First-principles data

When monoclinic SiO2 (Cc) (under uniaxial strain of -2.4% in the [010] direction) is calculated with rev-vdW-DF2 (remark: doubtful), the mh* (harmonic average over directions) is 2.669 m0.

We ran MACE-MPA-0 (machine-learned potential) on orthorhombic TaLiO3 (Cmcm) and found that its average volume per atom is 15 Å³/atom. In the lab, TaLiO3 (R3c) shows a volume of 10.57 Å³/atom (293 K, diffraction).

When InBN2 (P3m1) is calculated with r2SCAN, the average volume per atom is 11 Å³/atom.

When Zr2NO (R-3m) is calculated with LDA, the average volume per atom is 12 Å³/atom.

We ran r2SCAN on TiNbAlC (P-3m1) (P-3m1 order with 17% unlike pairs) and found that its average volume per atom is 14 Å³/atom.

When MgSnO2 (P4/nmm) is calculated with LDA, the average volume per atom is 14 Å³/atom.

When cubic TiHfBiLiO6 (F-43m) (P = 9 GPa) is calculated with r2SCAN, the calculated min. direct gap is 1.963 eV.

When hexagonal CoCu2Ag (P-6m2) is calculated with EAM (force field), the average volume per atom is 13 Å³/atom.

When orthorhombic Sn6S5Se (Amm2) (under biaxial strain of -1% in the (001) plane) is calculated with rev-vdW-DF2, the maximum first-shell Sn–neighbour separation r_max is 2.962 Å and the strain along the (001) plane normal is 0.445 %.

When rhombohedral ordered Sn0.5Ge0.5 (R3m) (biaxially strained by +3% in the (0001) plane, cell otherwise fixed) is calculated with PBE, the mean density of states in a window of roughly ±0.2 eV centred on EF is 0.160 states/eV per atom.

When monoclinic Mn2FeF10 (Pc) is calculated with PBE+U, the largest local magnetic moment (spin contribution) is 4.380 Bohr magnetons.

When trigonal ordered PtTeSe0.5S0.5 (P3m1) is calculated with PBE+D3(BJ), the mean density of states in a window of roughly ±0.2 eV centred on EF is 0.302 states/eV per atom, the polarization-averaged intraband plasma energy is 3.477 eV, the unscreened plasma energy in the basal plane is 3.671 eV, the free-carrier plasma energy in the c direction is 3.053 eV, the directionally averaged resistivity–mean free path product is 23.70 10⁻¹⁶ Ω m² and the ρ0λ within the basal plane is 22.23 10⁻¹⁶ Ω m².

We ran revPBE on HfWTi2O8 (C222) (+3% biaxial strain in the (001) plane, other dimensions held) and found that its mean density of states in a window of roughly ±0.4 eV centred on EF is 0.448 states/eV per atom, its spin polarization around the Fermi energy is 75.18 % and its largest local magnetic moment (spin contribution) is 0.714 Bohr magnetons.

We ran PBE+D3(BJ) on trigonal SnW3S3Se5 (P3m1) and found that its mean density of states in a window of roughly ±0.4 eV centred on EF is 0.159 states/eV per atom.

When orthorhombic ordered Ta0.25Nb0.75As0.5P0.5 (Pmm2) (ε = +2.4% along [001], all other strain components zero) is calculated with AM05, the calculated bandgap energy is 0.0 eV.

When α-Si3N4 (P31c) (under biaxial strain of -2% in the (0001) plane) is calculated with GFN1-xTB (tight binding), the average volume per atom is 11 Å³/atom. Measurements on unstrained Si3N4 (P31c) find a volume of 10.49 Å³/atom (diffraction).

We ran HSE06@PBE on tetragonal Zn2Na2O3 (P4_32_12) (under biaxial strain of +2% in the (100) plane) and found that its calculated bandgap energy is 2.9 eV.

When cubic SrVO3 (Pm-3m) (at 12 GPa) is calculated with PBE+U, the mean density of states in a window of roughly ±0.2 eV centred on EF is 0.259 states/eV per atom and the spin polarization around the Fermi energy is 100 %.

We ran PBEsol on orthorhombic CaBr2 (ε = +1% along [010], all other strain components zero) (remark: without LO-TO splitting) and found that its ω_max(Γ) is 209 cm-1.

We ran PBE+D3(BJ) on orthorhombic SbSI (Pnma) (under biaxial strain of +2% in the (001) plane) and found that its maximum first-shell Sb–neighbour separation r_max is 2.705 Å and its strain along the (001) plane normal is -1.561 %.

We ran MS2 on trigonal AlYScN3 (P3m1) and found that its calculated bandgap energy is 0.6 eV.

We ran PBEsol on rhombohedral ordered Ge1.5Si1.5N4 (R3) (remark: doubtful: it includes the strain energy of another functional's geometry) and found that its formation energy from the elements is -0.6 eV/atom.

We ran r2SCAN on monoclinic Co3Se4 (C2/m) and found that its mean density of states in a window of roughly ±0.2 eV centred on EF is 0.487 states/eV per atom, its spin polarization around the Fermi energy is -8.97 % and its largest local magnetic moment (spin contribution) is 1.200 Bohr magnetons.

We ran PBEsol on a two-dimensional crystal of SnSe (+2% in-plane biaxial strain) and found that its mh* (harmonic average over directions) is 0.213 m0.